- BaCoGe$_3$ (#107): DFT (r2SCAN) volume 20.2 Å³ per atom
- SrCo(SeO$_4$)$_2$ (#148): r2SCAN+U volume 12.8 Å³ per atom
- K$_4$CrO$_4$(NO$_3$)$_2$ (#14): DFT (r2SCAN) volume 15.4 Å³ per atom [expt.: volume = 15.70 Å³/atom (293 K, diffraction)]
- Cs2CaPuI6 (Fm-3m): r2SCAN+rVV10 volume 47.6 Å³ per atom
- Ca$_8$CuN$_2$ (#12): DFT (r2SCAN) volume 28.1 Å³ per atom
- Sc$_2$HfSe$_4$ (#65): DFT (r2SCAN) volume 22.5 Å³ per atom
- Mg3RuRh2Sn3 (P-62m): DFT (r2SCAN) volume 17.9 Å³ per atom
- DyPdBi (#216): DFT (r2SCAN) volume 24.7 Å³ per atom
- MgHfPd3 (Cm): DFT (r2SCAN) volume 16.4 Å³ per atom
- Cs2PbNb6Br18 (R-3): r2SCAN+rVV10 volume 28.8 Å³ per atom
- Sc$_4$Fe$_3$Al$_{16}$ (#123): DFT (r2SCAN) volume 16.5 Å³ per atom
- BaCaPt$_2$Ga$_4$ (#38): DFT (r2SCAN) volume 21.9 Å³ per atom
- MgAg$_2$Sb (#139): DFT (r2SCAN) volume 20.0 Å³ per atom
- Pd$_{12}$In$_3$Ge (#123): DFT (r2SCAN) volume 15.7 Å³ per atom
- Sr2IrPdGa4 (Amm2): DFT (r2SCAN) volume 21.6 Å³ per atom
- Nb$_{14}$WSb (#65): DFT (r2SCAN) volume 18.0 Å³ per atom